| formula | space group | system | method | remark | result | lab value |
|---|---|---|---|---|---|---|
| K2MnV2O7 | P-421m | - | r²SCAN+U | - | density 2.81 g/cm³; energy above competing phases -13 meV/atom | - |
| tetragonal Pd2BaLi4 (110) surface | P4_2/mnm | - | DFT-r2SCAN | - | surface energy 0.58 J/m2 | - |
| orthorhombic RhSrAs2 | Cmcm | - | DFT-r2SCAN | - | volume 21.3 Å³/atom | - |
| Cu8Al | I4/mmm | (110) surface | DFT-r2SCAN | - | surface energy 1.75 J/m2 | - |
| Li2CdCl4 | Imma | - | DFT-HSE06 | - | volume 21.8 Å³/atom | - |
| orthorhombic Pt5Cr (151) surface | Cmmm | - | DFT-r2SCAN | - | work function 5.32 eV | - |
| Cu2MgSnTe4 | I-42m | - | DFT-r2SCAN | - | lattice thermal conductivity in its best direction at 300 K by the Boltzmann equation in r2SCAN 6.44 W/(m K) | - |
| tetragonal CZTS (Cu2ZnSnS4) | I-4 | temperature: 300, bands: hse06, carriers: electrons, doping: 19 | AMSET without the carriers' screening of phonons (r²SCAN's bands fitted to HSE06's, with spin-orbit coupling) | - | mobility of electrons at 300 K by AMSET 668 cm²/(V s); mobility of electrons at 300 K by AMSET along the second-best axis 673 cm²/(V s); share of polar phonons in the pure crystal's scattering of electrons at 300 K 93 %; rate at which polar phonons scatter electrons in the pure crystal at 300 K 12.4 per ps; mobility with 10¹⁹ electrons per cm³ at 300 K by AMSET 247 cm²/(V s); conductivity with 10¹⁹ electrons per cm³ at 300 K by AMSET 395 S/cm | - |
| rhombohedral Ga3O7As | R3m | - | DFT-r2SCAN | - | bulk modulus 160 GPa | - |
| pseudobrookite-type iron dititanate | - | temperature: 300, mass of: Ti, mass: 157.2 | Boltzmann equation in r²SCAN+U, with Ti's mass set to 157.2 | without scattering by spins | lattice thermal conductivity along b at 300 K by the Boltzmann equation in r2SCAN+U, with one element's mass changed 6.49 W/(m K); lattice thermal conductivity along c at 300 K by the Boltzmann equation in r2SCAN+U, with one element's mass changed 5.95 W/(m K) | - |
| Ni3(AsO4)2 | Cmce | - | Boltzmann equation in the hybrid HSE06 | without scattering by spins | ratio of the lattice thermal conductivity in HSE06 at 300 K in the best direction to that in the worst 1.33; lattice thermal conductivity in HSE06 at 300 K in the worst direction 10.96 W/(m K); mean lattice thermal conductivity at 300 K by the Boltzmann equation in HSE06 12.74 W/(m K) | - |
| tetragonal NbTi4N4 | I4/m | - | DFT-r2SCAN | - | formation energy -1.72 eV/atom | - |
| monoclinic MgAg2GeO4 | Pc | temperature: 300 | DFT-r2SCAN | - | lattice thermal conductivity in its best direction at 300 K by the Boltzmann equation in r2SCAN 0.81 W/(m K); mean lattice thermal conductivity with one isotope of each element at 300 K by the Boltzmann equation in r2SCAN 0.75 W/(m K); share of the heat-carrying phonons' scattering that is by four-phonon collisions at 300 K by the Boltzmann equation in r2SCAN 32.9 %; free path beyond which half of the heat is carried at 300 K by the Boltzmann equation in r2SCAN 1.2 nm; lattice thermal conductivity along a at 300 K by the Boltzmann equation in r2SCAN 0.81 W/(m K); lattice thermal conductivity along b at 300 K by the Boltzmann equation in r2SCAN 0.67 W/(m K) | - |
| trigonal PdK2C2 | P-3m1 | - | an optimally tuned hybrid with spin-orbit coupling | - | calculated band gap 2.74 eV | optical gap = 2.55 eV (at the absorption edge's inflection point, at an unstated temperature, by diffuse reflectance, on a powder) |
| tetragonal PtMnO4 | I4_1md | - | DFT-r2SCAN | - | volume 10.1 Å³/atom | - |
| ScIr3B | Pm-3m | - | DFT-r2SCAN | - | net magnetic moment 0.00 μB/atom | - |